compound  symmetry  case  expt.  theory  remark  result
tetragonal Cs2Na2SeTe  P4mm  -  -  SevenNet-0 (machine-learned potential)  -  ΔE_f -1.08 eV/atom
orthorhombic InGaAl2P4  Amm2  -  -  GFN1-xTB (tight binding)  -  cell volume per atom 22.7 Å³ per atom
HfZrCO  R3m  -  -  HSEsol+SOC  -  cell volume per atom 12.2 Å³ per atom
orthorhombic Hg3BeSeTe3  Pmm2  -  -  r2SCAN  -  ΔE_f -0.26 eV/atom
KSbO2  C2/c  -  -  HSE06  -  cell volume per atom 19.5 Å³ per atom
scrutinyite-type tin(IV) oxide  -  -  SnO2 (Pbcn): band gap 3.74 eV (film, optical transmission)  BLYP  -  calculated VBM–CBM gap 0.65 eV
MgSbO3  R-3  -  -  r2SCAN  -  ΔE_f -1.95 eV/atom
orthorhombic scandium sesquioxide  Pbcn  -  Sc2O3 (Ia-3): band gap 6.3 eV  DD-r2SCANH  -  calculated VBM–CBM gap 6.25 eV
cubic Laves phase YbCo2  -  +3% isotropic strain within the (001) plane  -  PBEsol+SOC  4f levels left out  calculated VBM–CBM gap 0.00 eV
tetragonal OsGa3  P42/mnm  -1.2% isotropic strain within the (001) plane  -  r2SCAN  -  (001) out-of-plane strain 1.232 %
LaCoPoO6  P312  +3% biaxial strain in the (0001) plane  -  PBEsol  without LO-TO splitting  maximum zone-center phonon frequency (no LO-TO splitting) 627 cm^-1
HfTiNbN3  I4mm  at 3 GPa  -  PBEsol  -  cell volume per atom 10.4 Å³ per atom